{"formula": "Pd3TaTeSe7", "sg": "Pm", "case": "on the lattice of Pt3TaTeSe7", "xc": "TASK", "density of states within about 0.4 eV of the Fermi level [states/eV per atom]": 0.392}
{"formula": "Mn₄HgO₅", "sg": "I4/m, tetragonal", "case": "antiferromagnetic order between adjacent (001) planes", "xc": "DFT (PBEsol)", "volume [Å³ per atom]": 12}
{"formula": "SnC", "sg": "P6₃/mmc, hexagonal", "xc": "QSGW", "theoretical band gap [eV]": 0.4}
{"formula": "Li₄CdN₂", "sg": "C2/m, monoclinic", "xc": "HSE06 hybrid DFT", "remark": "doubtful: it includes the strain energy of another functional's geometry", "formation energy [eV per atom]": -0.3}
{"formula": "CdPt₅Pd₂", "sg": "I4/mmm, tetragonal", "case": "shear strain of +5.4% between the [001] and [100] directions", "xc": "TASK", "density of states within about 0.2 eV of the Fermi level [states/eV per atom]": 1.031}
{"formula": "Fe2Co", "sg": "P-3m1", "case": "-1.2% biaxial strain in the (0001) plane", "xc": "HSE12s", "theoretical band gap [eV]": 0.0}
{"formula": "Ga₂AsSb", "sg": "R3m, rhombohedral", "xc": "DFT-LDA", "density of states within about 0.2 eV of the Fermi level [states/eV per atom]": 0.032}
{"formula": "In2PAs", "sg": "R-3m", "xc": "PET-OMat-S+D3(BJ) (machine-learned potential)", "remark": "without LO-TO splitting", "highest zone-center phonon [cm⁻¹]": 359}
{"formula": "BaSr₃SeTe₃", "sg": "Amm2, orthorhombic", "xc": "GLLB-SC", "remark": "doubtful", "electron effective mass [electron masses]": 0.39}
{"formula": "LaGd3Cd12", "sg": "P-6m2", "xc": "PET-OMat-S (machine-learned potential)", "volume [Å³ per atom]": 25}
{"formula": "Cu4Si", "sg": "I4/m", "case": "-1% uniaxial strain along [110]", "xc": "r2SCAN meta-GGA", "lattice constant c [Å]": 3.685, "density [g/cm³]": 8.120, "mean distance to the nearest neighbour [Å]": 2.458, "shortest distance from Cu to its first shell of neighbours [Å]": 2.455, "longest distance from Cu to its first shell of neighbours [Å]": 2.580, "observed": "unstrained Cu4Si (phase not stated): density 7.53 g/cm³"}
{"formula": "In₂Ga₂ZnCuO₈", "sg": "Pm, monoclinic", "case": "+2% uniaxial deformation along [010]", "xc": "DFT (PBEsol)", "volume [Å³ per atom]": 12}
{"formula": "NiW8", "sg": "I4/mmm", "case": "on the lattice of TiW8", "xc": "r2SCAN meta-GGA", "mean distance to the nearest neighbour [Å]": 2.719, "mean distance from the Ni site to its 8 nearest neighbours [Å]": 2.714}
{"formula": "SbS₂H", "sg": "R3m, rhombohedral", "xc": "r2SCAN meta-GGA", "remark": "doubtful: it includes the strain energy of another functional's geometry", "formation energy [eV per atom]": 0.5}
{"formula": "Tl2SnSeTe", "sg": "P21/m", "case": "on the lattice of K2SnSeTe", "xc": "r2SCAN50", "refractive index at 589 nm": 3.014, "extinction coefficient at 589 nm": 0.000, "refractive index at 193 nm": 1.605, "extinction coefficient at 193 nm": 2.379}
{"formula": "In₂SnI₆", "sg": "R3, rhombohedral", "xc": "SCAN+rVV10", "electron effective mass [electron masses]": 0.46}
{"formula": "Nb₇Ge", "sg": "Pm3̄, cubic", "xc": "r2SCAN meta-GGA", "Poisson's ratio (Hill average)": 0.324, "longitudinal speed of sound in a polycrystal [km/s]": 5.676, "transverse speed of sound in a polycrystal [km/s]": 2.898, "elastic Debye temperature [K]": 370.7}
{"formula": "CrMn₂Fe", "sg": "Fm3̄m, cubic", "xc": "rSCAN", "remark": "doubtful", "density of states within about 0.2 eV of the Fermi level [states/eV per atom]": 0.620, "mean Fermi velocity [10⁵ m/s]": 1.692, "spin polarisation near the Fermi level [%]": 82.39, "largest spin moment on one atom [μB]": 3.284}
{"formula": "Bi₂Sb₂STe₅", "sg": "R3m, rhombohedral", "case": "+1% uniaxial deformation along [112̄0]", "xc": "HSE06+D3", "theoretical band gap [eV]": 0.7}
{"formula": "Co₄ZnGa₃", "sg": "P4/mmm, tetragonal", "xc": "PBEsol+DMFT", "largest lasting moment of a d shell in the paramagnet [μB]": 0.151, "largest instantaneous moment of a d shell [μB]": 1.362, "mass enhancement of the quasiparticles": 1.485}
{"formula": "Gd₆As₂P₃Te", "sg": "C2/m, monoclinic", "xc": "DFT (PBEsol)", "magnetic moment [μB per atom]": 3.5}
{"formula": "HgZn₃STe₃", "sg": "R3m, rhombohedral", "xc": "DFT (PBEsol)", "formation energy [eV per atom]": -0.4}
{"formula": "Y₂ScInN₄", "sg": "Pmmm, orthorhombic", "xc": "HSE06 hybrid DFT", "theoretical band gap [eV]": 1.8}
{"formula": "InAl₄As₄Sb", "sg": "I4̄m2, tetragonal", "xc": "DSH", "onset of strong absorption (10 per μm) [eV]": 2.872, "reflectance at 589 nm [%]": 29.19, "refractive index at 589 nm": 3.349, "extinction coefficient at 589 nm": 0.068, "refractive index at 193 nm": 1.667, "extinction coefficient at 193 nm": 2.798}
{"formula": "ZnHgSe₂", "sg": "P4̄m2, tetragonal", "xc": "PBEsol+D3(BJ)", "theoretical band gap [eV]": 0.2}
{"formula": "lithium niobite (LiNbO₂)", "case": "+1.5% uniaxial deformation along [11̄00]", "xc": "DFT (PBEsol)", "volume [Å³ per atom]": 9, "observed": "unstrained LiNbO2 (P63/mmc): volume 9.66 Å³/atom (diffraction)"}
{"formula": "ZnGa2SnN4", "sg": "Pm", "xc": "DFT-LDA", "electron effective mass [electron masses]": 0.11}
{"formula": "V₄Se₇S", "sg": "P3m1, trigonal", "case": "antiferromagnetic order between adjacent (0001) planes", "xc": "HSE06+D3(BJ)", "theoretical band gap [eV]": 0.0}
{"formula": "Sr₃In₂O₆", "sg": "I4/mmm, tetragonal", "case": "(001) plane strained biaxially by +1.5%", "xc": "HSE06 hybrid DFT", "theoretical band gap [eV]": 2.1}
{"formula": "YTeCl", "case": "sheet", "xc": "r2SCAN meta-GGA", "remark": "doubtful", "ionization energy [eV]": 6.4}
{"formula": "RuPd2NiSi4", "sg": "Pm", "xc": "sX-LDA", "theoretical band gap [eV]": 0.0}
{"formula": "Sc₄AgNi₂Li", "sg": "R3̄m, rhombohedral", "xc": "BEEF-vdW", "formation energy [eV per atom]": -0.3}